Calculated properties

1T-SnSe₂, (0001) plane strained biaxially by -1.5%, remaining dimensions unchanged by HSE06@PBE => calculated energy gap 0.91 eV; vs measured: unstrained SnSe2 (P-3m1): band gap 1.0 eV
HfZrSn₂Se₈, 2D sheet by HSE03 (remark: doubtful: the step to a band edge, which was taken from another method's bands, may not hold here) => calculated energy gap 0.00 eV
trigonal GaAlAs₂ [#156] by GW (G0W0@PBE) => calculated energy gap 1.77 eV
Pb2SSe, sheet, +4% uniaxial strain along a shortest lattice vector, other dimensions held by GLLB-SC => calculated energy gap 2.19 eV
rhombohedral BiFeO₃, uniaxial strain ∥ [11-20]: +0.5% by DFT-PBE (remark: not the ground state) => calculated energy gap 0.00 eV
rutile TiO2 [P42/mnm] by GW (G0W0@PBE) => calculated energy gap 3.16 eV; vs measured: band gap 3.0 eV (rutile)
rhombohedral Nb₂CB [#166] by DFT-r2SCAN => calculated energy gap 0.00 eV
monoclinic AuInSn₃ [#9], biaxially strained by +1% in the (100) plane by DFT (LDA) => calculated energy gap 0.00 eV
WSe₂, 2D sheet, lattice fixed to that of WS₂ by HSE06@PBE => calculated energy gap 1.92 eV
rhombohedral Hf₂Nb₂CrN₅ [#160], (0001) plane strained biaxially by -4.5%, remaining dimensions unchanged by DFT-PBEsol => calculated energy gap 0.00 eV
rhombohedral Zr₂Ta₃ [#166] by revTPSS => calculated energy gap 0.00 eV
monoclinic Y₂AlBN₄ [#8] by HSE06@PBE => calculated energy gap 2.86 eV
hexagonal CdSe by revPBE => calculated energy gap 0.57 eV; vs measured: band gap 1.74 eV (α, 298 K)
orthorhombic Li₂AgAlN₂ [#31], under 3 GPa by PBE0@PBE => calculated energy gap 2.01 eV
tetragonal KLaTi₂O₆ [#123] by DFT-HSE06 => calculated energy gap 3.32 eV
Hf₂TiSnS₈, 2D sheet, +1.6% in-plane biaxial strain by DFT-HSE06 => calculated energy gap 1.48 eV
fluorite-type NiSi₂, under 1.5 GPa by revPBE => calculated energy gap 0.00 eV
cubic perovskite SrZrO₃, under 7.5 GPa by GW (G0W0@PBE) => calculated energy gap 5.01 eV
orthorhombic Zr₃WRu₂Si₃ [#38], (001) plane strained biaxially by +3%, remaining dimensions unchanged by DFT-PBE => calculated energy gap 0.00 eV
tetragonal BaAl₂PbO₆ [#123], under 1.5 GPa by DFT-PBEsol => calculated energy gap 0.00 eV
hexagonal HfN [#194], under 10 GPa by DFT (LDA) => calculated energy gap 0.00 eV; vs measured: HfN (Fm-3m) at ambient pressure: band gap 0 eV (a metal, no gap)
A15 Ti3Ir [Pm-3n], -2% biaxial strain in the (111) plane by DFT-PBE => calculated energy gap 0.00 eV; vs measured: unstrained Ti3Ir (Pm-3n): band gap 0 eV (a metal, no gap)
rhombohedral HfWTi₃C₅ [#160], uniaxial strain ∥ [0001]: +3% by DFT-PBEsol => calculated energy gap 0.00 eV
rhombohedral LaLuAl₂O₆ [#155], uniaxial strain ∥ [0001]: +1% by DFT-PBEsol => calculated energy gap 4.85 eV
GdCuAs2 [P4/nmm] by PW91+U => calculated energy gap 0.00 eV
marcasite-type FeSe₂ [#58], uniaxial strain ∥ [001]: -1.5% by GW (G0W0@PBE) (remark: doubtful: the step to a band edge, which was taken from another method's bands, may not hold here) => calculated energy gap 0.57 eV; vs measured: unstrained FeSe2 (Pnnm): band gap 0.9 eV
monoclinic Ti₃SiO₈ [#12] by GW (G0W0@PBE) => calculated energy gap 2.89 eV
trigonal TiSn₂S₅Se [#156], lattice fixed to that of HfSn₂S₅Se by PBE+D3(BJ) => calculated energy gap 0.29 eV
Li2NbSe2 [P-4m2] by DFT-r2SCAN => calculated energy gap 0.00 eV
trigonal InBiS₂ [#156], under 3 GPa by LAK => calculated energy gap 0.00 eV
monoclinic Sc₂In₂Al₃N₇ [#8], (001) plane strained biaxially by -2.25%, remaining dimensions unchanged by DFT-PBEsol => calculated energy gap 2.31 eV
WSMoO9 [P2/m] by revTPSS => calculated energy gap 0.00 eV